- hexagonal AcPdTl (space group P-62m): DFT (r2SCAN) computed bandgap energy 0.0 eV
- hexagonal WB2 (space group P-6m2): DFT (r2SCAN) enthalpy of formation -0.3 eV/atom
- monoclinic Tb2GaAlO6 (space group P21/c), (100) facet, against: GaN: HSE06, as a correction to r²SCAN (remark: 4f levels left out) HSE06-calculated ionization energy (IE) 7.53 eV, electron affinity χ calculated with HSE06 0.66 eV
- monoclinic InAsO4 (space group C2/m): r²SCAN+rVV10 crystallographic density D_x 5.32 g/cm3, formation energy with respect to competing phases 92 meV per atom, cohesive energy (E_coh) 4.43 eV/atom
- tetragonal K2Zn13S14 (space group P-4m2): DFT (r2SCAN) modulus of elasticity in shear 32 GPa, modulus of elasticity in tension 81 GPa
- tetragonal Be4Zn2As2Te3 (space group I-4m2), (103) facet: DFT (r2SCAN) specific surface energy 0.5 J/m²
- InCrNbO7 (space group P-3): r²SCANh enthalpy of formation -2.0 eV/atom
- Hf2HgPbN (space group P3m1): DFT (r2SCAN) crystallographic density D_x 13.43 g/cm3, cohesive energy (E_coh) 4.88 eV/atom, D(E_F) 0.557 per eV per atom
- monoclinic Rb3Li2SiAs3 (space group C2/m): HSE06+D3 computed smallest direct gap 2.24 eV, computed fundamental gap including spin–orbit effects 1.98 eV, crystallographic density D_x 3.97 g/cm3, formation energy with respect to competing phases -22 meV per atom
- half-Heusler MgPtSb (space group F-43m): r²SCAN+rVV10 enthalpy of formation -0.8 eV/atom
- alpha-HgS: r²SCAN+rVV10 V/N 24 Å³/atom; vs expt.: volume 23.55 Å³/atom (diffraction)
- orthorhombic NbGa2 (space group Fddd): DFT (r2SCAN) enthalpy of formation -0.2 eV/atom
- InGaSeS2 (space group P-3m1): r²SCAN+rVV10 enthalpy of formation -0.7 eV/atom
- monoclinic RbZnHTe (space group P21/m): r²SCAN+rVV10 enthalpy of formation -0.6 eV/atom
- trigonal Ni5O8 (space group P3121): r²SCAN+U crystallographic density D_x 5.68 g/cm3, formation energy with respect to competing phases 95 meV per atom
- monoclinic Ag8NbP7N16 (space group C2), (112) facet: DFT (r2SCAN) (remark: may be polar) specific surface energy 1.5 J/m²
- pyrochlore La2Hf2O7 (space group Fd-3m): DFT (r2SCAN) modulus of elasticity in shear 95 GPa, modulus of elasticity in tension 241 GPa
- HfTi2AlN (space group Cmcm): DFT (r2SCAN) net magnetic moment μ 0.0 μ_B/atom
- CaSn(SO4)3 (space group R3c): r²SCANh V/N 15 Å³/atom
- monoclinic AlIr2O6 (space group P21/c), (100) facet: DFT (r2SCAN) specific surface energy 1.8 J/m²
- rhombohedral Ti3Au2N2 (space group R-3m): DFT (r2SCAN) largest site-resolved magnetic moment 0.36 μB, saturation magnetization 0.16 T, absolute spin polarisation at the Fermi level 16 %, FM stabilisation energy against the most favourable competing order 5.9 meV per magnetic atom
- cubic Ag2SO2 (space group P213): DFT (r2SCAN) crystallographic density D_x 6.05 g/cm3, formation energy with respect to competing phases 16 meV per atom
- trigonal Tl2Ge3S4 (space group P-3m1): r²SCAN+rVV10 V/N 23 Å³/atom
- Th13O14Te12 (space group I4/mmm): r²SCAN+rVV10 enthalpy of formation -3.0 eV/atom
- tetragonal Ca3CdO4 (space group P4/mmm): r²SCAN+rVV10 modulus of elasticity in shear 77 GPa, modulus of elasticity in tension 192 GPa
- AuHf18Sn5O48 (space group P2): DFT (r2SCAN) (remark: the magnetic order is undecided) net magnetic moment μ 0.0 μ_B/atom
- monoclinic PdWO4 (space group C2/c): r²SCAN+U V/N 16 Å³/atom
- perovskite YGaO3, (100) facet: r²SCAN+rVV10 specific surface energy 1.8 J/m²
- hexagonal Li5Ni3N3 (space group P-62m): DFT (r2SCAN) modulus of elasticity in shear 51 GPa, modulus of elasticity in tension 127 GPa
- CsNaBa2Hg2Te2Se2F2 (space group C2/m): DFT (r2SCAN) net magnetic moment μ 0.0 μ_B/atom
- hexagonal MoSi2: r²SCAN+rVV10 V/N 13 Å³/atom; vs expt.: MoSi2 (I4/mmm): volume 13.42 Å³/atom (diffraction)
- triclinic CdIn10SnTe12Se6 (space group P1): r²SCAN+rVV10 enthalpy of formation -0.5 eV/atom